GW (G₀W₀@r2SCAN) run on As6Ga5In3P2 in R3m, No. 160, under +2.4% shear between [1-100] and [0001] finished: calculated lowest direct band-gap energy E_dir = 0.773 eV
DD-RSH-CAM run on CN2O2Y2 in P-3m1, No. 164, (0001) biaxial strain, ε = +3% finished: calculated lowest direct band-gap energy E_dir = 5.995 eV
DFT-HSE06 run on Be2SeTe3Zn2 in Cm, No. 8 finished: calculated lowest direct band-gap energy E_dir = 2.474 eV, hole effective mass (harmonic mean over directions) = 0.292 m₀
GW (G₀W₀@HSE06) run on CsRbLi4BiSb in Pmm2, at 8 GPa finished: calculated lowest direct band-gap energy E_dir = 2.126 eV
DFT-HSE06 run on Sc6YInO12 in R-3 finished: calculated lowest direct band-gap energy E_dir = 6.157 eV
RS-DDH run on Br3Cs5FH in Cm, No. 8 finished: calculated lowest direct band-gap energy E_dir = 5.927 eV
DFT-HSE06 run on BeCdSn2SbAs3 in Cm, -3.6% biaxial strain in the (001) plane, other dimensions held finished: calculated lowest direct band-gap energy E_dir = 0.596 eV
DFT-HSE06 run on Cs3LaLu2S6 in Cm, No. 8 finished: calculated lowest direct band-gap energy E_dir = 3.625 eV
DD-r2SCANH run on F6MgSn in Fm-3m, No. 225 finished: calculated lowest direct band-gap energy E_dir = 12.19 eV
DFT-PBEsol run on NiAs-type MgTe finished: calculated lowest direct band-gap energy E_dir = 1.956 eV; vs observed: MgTe (F-43m): band gap = 3.6 eV
RS-DDH+SOC run on B2F2O3Sn in P31m, No. 157 finished: calculated lowest direct band-gap energy E_dir = 7.065 eV
HISS+SOC run on Al2As2InN in Imm2, No. 44, cell parameters taken from InAl2NP2 finished: calculated lowest direct band-gap energy E_dir = 1.556 eV
HISS run on rhombohedral As2Te3, under uniaxial strain of -3% in the [0001] direction finished: calculated lowest direct band-gap energy E_dir = 0.443 eV; vs observed: unstrained As2Te3 (monoclinic, C2/m): band gap = 1.0 eV (0 K)
DFT-HSE06 run on Al3GaN3P in Cm, No. 8, (010) biaxial strain, ε = -3% finished: calculated lowest direct band-gap energy E_dir = 1.501 eV, energy difference ΔE with respect to the unstrained lattice = 22.16 meV/atom, mean in-plane normal stress in the tension-positive convention = -9.209 GPa
vdW-DF-cx run on CsMgTlF4 in I4mm finished: calculated lowest direct band-gap energy E_dir = 4.460 eV
HSE12 run on AsB4P2Sb in Amm2, No. 38, at 2.5 GPa finished: calculated lowest direct band-gap energy E_dir = 1.620 eV